First-principles data

calcium strontium tin oxide (CaSrSn2O6) (P4/mmm, #123), at 1.5 GPa by HSE06@PBE → theoretical direct band gap 4.429 eV
marcasite-type OsP2 (Pnnm, #58), uniaxially strained by +2% along [100], zero transverse strain by HSE06 → theoretical direct band gap 1.812 eV
MgScAlO4 (R3m), at 4 GPa by PBEsol → theoretical direct band gap 4.428 eV
ordered Mg0.5Zn0.5O (R3m, #160), biaxially strained by +1.5% in the (0001) plane, cell otherwise fixed by PBEsol → theoretical direct band gap 1.487 eV; vs lab value: Mg0.5Zn0.5O (alloy, P63mc): band gap 4.5 eV (film)
AlIn4P4As (Cm, #8), using the In4AlP4Sb cell parameters by PBEsol+D3 → theoretical direct band gap 0.605 eV
CuBiOTe (P4/nmm), -1% biaxial strain in the (001) plane by r²SCAN (remark: doubtful: the gap is so narrow that the bands may be crossed or inverted) → theoretical direct band gap 0.510 eV
Mo4S3Se5 (P3m1), P3m1 order with 30% unlike pairs by HSE06@PBE → theoretical direct band gap 1.756 eV
cesium platinum carbide (Cs2PtC2) (P-3m1, #164), (10-10)-plane biaxial strain: -0.75% by PBE → theoretical direct band gap 1.210 eV
Bi2Te2Se, 2D sheet, strained -2% along both in-plane axes by PBEsol → theoretical direct band gap 1.271 eV
AlPO4 (P21, #4), (010)-plane biaxial strain: -3% by r²SCAN+D3(BJ) → theoretical direct band gap 6.229 eV
Ta3SeI7 (P63mc), at 2 GPa by rev-vdW-DF2 → theoretical direct band gap 0.578 eV
lithium tantalum niobium oxide (Li2TaNbO6) (R3, #146), uniaxial [0001] strain of +3.6% by HSE06@PBE → theoretical direct band gap 5.431 eV
Na5Cl4Br (R-3m) by HSE06 → theoretical direct band gap 5.580 eV
ordered AlSe0.5S0.5 (P-3m1, #164) by HSE06@PBE → theoretical direct band gap 3.132 eV
rock-salt LaP (Fm-3m), -1.2% biaxial strain in the (001) plane by r²SCAN (remark: doubtful: the gap is so narrow that the bands may be crossed or inverted) → theoretical direct band gap 0.252 eV
GaAuGeSe4 (I-4, #82), shear strain of +6.75% between the [001] and [100] directions by HSE06@PBE → theoretical direct band gap 1.127 eV
barium lead tin oxide (BaPbSn2O6) (Amm2, #38), (001)-plane biaxial strain: +1% by optB88-vdW (remark: doubtful: the gap is so narrow that the bands may be crossed or inverted) → theoretical direct band gap 0.790 eV
Cd3Se2Te (Cmc21) by r²SCAN → theoretical direct band gap 0.779 eV
La2GeBr2, 2D sheet, strained +1.6% along both in-plane axes by HSE06@PBE → theoretical direct band gap 1.030 eV
Al2Zr2O7 (C2/m), at 8 GPa by MS2 → theoretical direct band gap 3.801 eV
2H-MoTe2 (P63/mmc) by GLLB-SC → theoretical direct band gap 1.373 eV; vs lab value: smallest direct gap 1.06 eV (roughly, as the A exciton's energy, at an unstated temperature, by spectroscopic ellipsometry, on exfoliated multilayer flakes)
lead titanium tin oxide (Pb2TiSnO6) (Pmm2, #25) by PBE → theoretical direct band gap 1.894 eV
Zn5CdS4Se2 (P3m1, #156), uniaxial [1-100] strain of -0.8% by HSE06@PBE → theoretical direct band gap 2.241 eV
Al2CO (P-6m2, #187), at 9 GPa by GW (G0W0@PBE) → theoretical direct band gap 3.575 eV